Cs3Mg2Cl7 (I4/mmm): theory against experiment

Volume
- expt.: 27.95 Å³/atom (diffraction)
- calculated, r2SCAN: 29.3 Å³/atom
- calculated, HSE06: 29.67 Å³/atom
- calculated, r²SCAN+rVV10: 28.52 Å³/atom
- calculated, PBE: 30.27 Å³/atom